Simulation summary

Task: estimate the r2SCAN meta-GGA result for trigonal Ge1 Na2 O6 Te1 [P-31c, no. 163].
Answer: calculated E$_g$ 3.89 eV

Task: estimate the GW (G0W0@r2SCAN) result for cubic O1 S1 Zr1 [P2$_1$3, no. 198] (start: r²SCAN).
Answer: calculated E$_g$ 3.83 eV

Q: What does HSE06 hybrid DFT give for monoclinic ordered SnTe$_{0.25}$S$_{0.75}$ [Pm, no. 6]?
A: The calculated E$_g$ is 0.73 eV.

Q: What does HSE06 hybrid DFT give for rhombohedral ordered Sn$_{0.4}$Ge$_{0.6}$Te [R3m, no. 160]?
A: The calculated E$_g$ is 0.44 eV.

Task: estimate the HSE06 hybrid DFT result for monoclinic B2 Mg1 O6 Sr2 [C2/m, no. 12].
Answer: calculated E$_g$ 6.59 eV
As measured, it has an optical gap of 7.21 eV (single crystal, UV cut-off edge in transmission).

Q: What does HSE06 hybrid DFT give for monoclinic ZrSnF$_6$ (zirconium tin fluoride) [P2/c, no. 13]?
A: The calculated E$_g$ is 5.06 eV.

Task: estimate the G0W0 with spin-orbit coupling result for CdZnTe2 [I-42d].
Answer: calculated E$_g$ 1.79 eV

Task: estimate the HSE06 hybrid DFT result for monoclinic Ca$_2$Bi$_2$O$_5$ (calcium bismuth oxide) [P2$_1$/m, no. 11].
Answer: calculated E$_g$ 3.20 eV

Task: estimate the HSE06 hybrid DFT result for monoclinic Ca3 Li4 N6 Si2 [C2/m, no. 12].
Answer: calculated E$_g$ 3.52 eV

Task: estimate the HSE06 hybrid DFT result for orthorhombic C1 F1 La1 N2 [Cmcm, no. 63].
Answer: calculated E$_g$ 3.94 eV

Task: estimate the GW (G0W0@HSE06) result for orthorhombic In3 P1 Te3 [Pmn2$_1$, no. 31] (start: HSE06).
Answer: calculated E$_g$ 0.90 eV

Task: estimate the HSE06 hybrid DFT result for double perovskite Sr$_2$ScTaO$_6$ [P2$_1$/c, no. 14].
Answer: calculated E$_g$ 5.14 eV

Task: estimate the r2SCAN meta-GGA result for hexagonal SrPd$_6$As$_4$ (strontium palladium arsenide) [P-6m2, no. 187].
Answer: calculated E$_g$ 0.00 eV

Task: estimate the r2SCAN+rVV10 result for rhombohedral Li$_4$MgSb$_2$ (lithium magnesium antimonide) [R3m, no. 160].
Answer: calculated E$_g$ 1.17 eV

Q: What does r2SCANh give for LiCu7Ga8O16 [C2/m]?
A: The calculated E$_g$ is 2.30 eV.

Q: What does HSE06 hybrid DFT give for Zn2Si2AsP3 [C2]?
A: The calculated E$_g$ is 1.91 eV.